Computed values

We ran r²SCAN+U on K3MoO4 (Pmn21) and found that its ΔE$_{hull}$ is 33 meV atom⁻¹ and its ρ$_{calc}$ is 2.74 g cm⁻³.
We ran r2SCAN meta-GGA on Ba1 Ga2 Rh1 (#63) and found that its unscreened free-carrier plasma energy ħω_p is 3.85 eV, its minimum unscreened ħω_p over polarizations is 2.67 eV, its lowest plasmon frequency is 11.29 eV, its plasmonic figure of merit −ε′/ε″ at 633 nm is 0.52, its total solar absorptance of an opaque surface is 41 % and its luminous transmittance of a 10 nm thick film is 42 %.
When Ir1 K3 Na1 O6 (#167) is calculated with r2SCAN meta-GGA, the volume per atom is 15.8 A^3/atom.
We ran HSE06 hybrid DFT on MgTi$_{2}$O$_{5}$ (magnesium dititanate) (#36) and found that its calculated direct band gap is 4.51 eV and its calculated band gap including spin-orbit coupling is 4.49 eV. Measurements on MgTi2O5 (Cmcm) find a band gap of 3.6 eV (298 K). Measurements on MgTi2O5 (alloy, Cmcm) find a band gap of 3.4 eV.
When Hf3 N2 Sn1 (#194) is calculated with r2SCAN meta-GGA, the real part of the dielectric constant at a wavelength of 633 nm is -7.1 and the absorptive part ε$_{2}$ of the complex permittivity for 633 nm light is 29.
When Ba2 Cu1 Pd3 (#166) is calculated with r2SCAN meta-GGA, the G-modulus is 22.7 GPa, the tensile modulus is 61.7 GPa, the negative ratio of transverse to axial strain is 0.36, the ρ$_{calc}$ is 8.59 g cm⁻³, the K is 72.9 GPa and the universal anisotropy index A^U is 0.46.
We ran r²SCAN+U on ZnCrSnF6 (Cc) and found that its mean atoms-in-molecules (AIM) basin volume for Zn is 9.9 Å3, its mean atoms-in-molecules (AIM) basin volume for Cr is 12.5 Å3, its mean atoms-in-molecules (AIM) basin volume for Sn is 22.2 Å3 and its mean atoms-in-molecules (AIM) basin volume for F is 15.5 Å3.
We ran r2SCAN meta-GGA on Ca2 Ga3 Pd4 Sn1 (#115) and found that its Pd 4d orbital occupancy per atom is 9.4, its Pd 4d-band center vs. E$_{F}$ (occupied states) is -3.48 eV, its Ga 4s orbital occupancy per atom is 1.3, its Ga 4s-band center vs. E$_{F}$ (occupied states) is -6.53 eV, its Ga 4p orbital occupancy per atom is 2.3 and its Ga 4p-band center vs. E$_{F}$ (occupied states) is -2.89 eV.
When Ir3 La2 Rh1 Si4 (#115) is calculated with r2SCAN meta-GGA, the colour parameter L* is 72, the a* is 1, the b* coordinate in CIELAB colour space is 1 and the C* is 2.
We ran r2SCAN meta-GGA on Er1 Ge1 Ti1 (#129) and found that its mean atoms-in-molecules (AIM) basin volume for Er is 17.7 Å3, its mean atoms-in-molecules (AIM) basin volume for Ti is 14.3 Å3 and its mean atoms-in-molecules (AIM) basin volume for Ge is 29.4 Å3.
We ran r2SCAN meta-GGA on Hf3 Sc1 Zr2 (#189) and found that its intensity reflection coefficient at 450 nm is 56 %, its intensity reflection coefficient at 550 nm is 58 %, its intensity reflection coefficient at 633 nm is 57 % and its intensity reflection coefficient at 650 nm is 57 %.
We ran r2SCAN meta-GGA on La2WO6 (P212121) and found that its ΔE$_{hull}$ is 0.0 meV atom⁻¹, its E$_{coh}$ is 6.93 eV/atom, its ρ$_{calc}$ is 6.92 g cm⁻³ and its ΔH$_{f}$ (incl. SOC) is -3.268 eV/atom. Measurements on La2WO6 (phase not stated) find a formation enthalpy of -3.233 eV/atom.